compound & symmetry & system & method & remark & volume [Å³/atom] & experimental value \\
\hline
ZnSiP2 & Cm & - & r2SCAN & - & 19.0 & - \\
RbAlSbH & R3m & - & r2SCAN & - & 27.7 & - \\
ReB2-type RuB2 & - & uniaxial strain ε = -1% along [0001] & r2SCAN+SOC & - & 8.8 & unstrained RuB2 (Pmmn): volume = 8.97 Å³/atom (diffraction) \\
fluorite-type SrCl2 & Fm-3m & - & r2SCAN & - & 28.5 & volume = 28.30 Å³/atom (diffraction) \\
PbHg3ZnS5 & R3m & - & HSE12s+SOC & - & 26.0 & - \\
Sc2Se3 & Pnma & - & AM05 & - & 20.5 & - \\
Bi4TeSO12 & C222 & - & rMS-RPBEl & - & 14.5 & - \\
Mg2Zn2SeTe3 & P-4m2 & - & MACE-MPA-0 (machine-learned potential) & - & 30.5 & - \\
MgP2 & Pna21 & - & MACE-MPA-0 (machine-learned potential) & - & 22.9 & - \\
In2NP & P3m1 & under 1 GPa pressure & r2SCAN+D4 & - & 19.9 & - \\
ordered Mg0.8Zn0.2Se & R3m & under 3 GPa pressure & mBEEF & doubtful: the cell isn't fully relaxed & 24.3 & - \\
CsOsF6 & R-3 & uniaxial strain ε = +1.5% along [1-100] & GAM & - & 19.1 & - \\